Within r2SCAN, tetragonal Fe4Ga8Lu (No. 139) is found to have a crystallographic density Dx of 8.37 g/cm^3, a cohesive energy of 3.74 eV atom⁻¹ and a density of states at the Fermi energy of 0.502 per eV per atom.
Within HSE06, hexagonal F6PaTl (No. 194) is found to have a theoretical minimum vertical gap between the valence and conduction bands of 4.84 eV.
monoclinic AlBO3 (No. 12) was studied in r2SCAN, where its crystallographic density Dx equals 3.70 g/cm^3, its E_compound − E_competing phases equals 136 meV per atom and its cohesive energy equals 6.48 eV atom⁻¹.
Within r2SCAN, tetragonal CuF5Rb3 (No. 127) is found to have an enthalpy of formation of -2.6 eV atom⁻¹.
Within r2SCAN, tetragonal BaCdHgMg2 (No. 107) is found to have a total magnetic moment per atom of 0.0 Bohr magnetons per atom.
Within r2SCAN, trigonal Cr2IrN (No. 164) is found to have a total magnetic moment per atom of 0.0 Bohr magnetons per atom.
Within r2SCAN, orthorhombic BaGe2 (No. 63) is found to have a mean atomic volume of 29 A^3/atom. Experiment gives BaGe2 (I41/amd) a volume of 27.76 Å³/atom (diffraction).
hexagonal Cl3NiTl (No. 194) was studied in r2SCAN+U+rVV10 fit to orders, where its Curie–Weiss temperature ΘCW from exchange parameters fitted to magnetic orderings equals -43 K.
Within r2SCAN, hexagonal Al3Pt2Sr (No. 191) is found to have a crystallographic density Dx of 8.22 g/cm^3, an E_compound − E_competing phases of 128 meV per atom, a cohesive energy of 4.87 eV atom⁻¹ and a density of states at the Fermi energy of 0.59 per eV per atom.
Within HSE06, cubic AgCl6Cs2La (No. 225) is found to have a theoretical minimum vertical gap between the valence and conduction bands of 5.47 eV.
trigonal IrRe2Ta3 (No. 164) was studied in PBE, where its enthalpy of formation equals -0.4 eV atom⁻¹.
Within r2SCANh, Ti7F27 (C2) is found to have a theoretical bandgap of 1.9 eV.
orthorhombic AuKS (No. 63) was studied in HSE06+D3, where its theoretical minimum vertical gap between the valence and conduction bands equals 3.24 eV and its crystallographic density Dx equals 5.86 g/cm^3.
rhombohedral CaCl3Li (No. 161) was studied in r2SCAN0, where its total magnetic moment per atom equals 0.0 Bohr magnetons per atom.
Within optB86b-vdW, YOCl (I4/mmm) is found to have an energy of exfoliation of 26.7 meV/Å².
Within PBE, rhombohedral CLuSTa (No. 160) is found to have a bulk modulus K of 166 GPa.